rock-salt ScN (space group Fm-3m) by PBE -> bulk modulus K 199 GPa [measured: bulk modulus 221 GPa (powder, synchrotron XRD in a diamond anvil cell to 53.9 GPa)]
Sc₂AlN₃ (space group P3̄m1, trigonal) by PBEsol -> formation energy -1.80 eV atom⁻¹
ε-CoSi, biaxial ε∥ = +1.2%, (001) plane by MACE-MPA-0 (machine-learned potential) (remark: without LO-TO splitting) -> maximum zone-center phonon frequency (no LO-TO splitting) 406 cm^-1 [measured: unstrained CoSi (B20 cubic, P213): highest zone-centre phonon 423.4 cm⁻¹ (single crystal, 40 K, inelastic neutron scattering)]
ordered Cd₀.₂₅Zn₀.₇₅O (space group P4̄3m, cubic) by PBEsol -> formation energy -1.34 eV atom⁻¹
Zn₃O₂S (space group Imm2, orthorhombic) by MACE-MPA-0 (machine-learned potential) -> formation energy -1.24 eV atom⁻¹
GeHfCSn (space group R3m, rhombohedral) by rev-vdW-DF2 -> formation energy 0.19 eV atom⁻¹
ordered W₀.₆₂₅Mo₀.₃₇₅ (space group P2, monoclinic), +2.25% [001]/[010] shear strain by r²SCAN -> density of states within about 0.2 eV of the Fermi energy 0.450 states/eV per atom, total energy per atom referenced to zero strain 3.564 meV/atom, shear stress τ 3.215 GPa
WMo3Se5Te3 (space group P3m1), at 8 GPa by GLLB-SC -> theoretical VBM–CBM gap 0.30 eV
AlIn₂ScO₆ (space group R3, rhombohedral) by PBEsol -> me* 0.32 m_e
MoVN₂ (space group P6₃/mmc, hexagonal) by LAK -> density of states within about 0.2 eV of the Fermi energy 0.270 states/eV per atom
Ti₃TaSi₄ (space group Pmmm, orthorhombic), -3% uniaxial deformation along [100] by PET-OMat-S (machine-learned potential) -> total energy per atom referenced to zero strain 6.423 meV/atom, applied uniaxial stress (σ > 0 for tension) -4.573 GPa
CeTe (space group Fm3̄m, cubic) by PBE -> magnetic moment per atom 0.50 μB/atom
ordered In₀.₅Ga₀.₅P (space group P3m1, trigonal), +1.8% [11̄00]/[112̄0] shear strain by GFN1-xTB (tight binding) -> lowest Γ-point phonon frequency excluding acoustic modes (imaginary reported as negative) 54.02 cm^-1
ordered PbS₀.₅Se₀.₅, 2D sheet by LDA -> theoretical VBM–CBM gap 1.18 eV
GeSi₆C₇ (space group R3m, rhombohedral) by LDA (remark: doubtful: it includes the strain energy of another functional's geometry) -> formation energy 0.63 eV atom⁻¹
δ-TaN (space group Fm-3m) by LAK -> νH 0.357, longitudinal acoustic velocity (polycrystalline average) 5.646 km s⁻¹, polycrystalline transverse sound velocity 2.660 km s⁻¹, Debye temperature derived from elastic moduli 401.6 K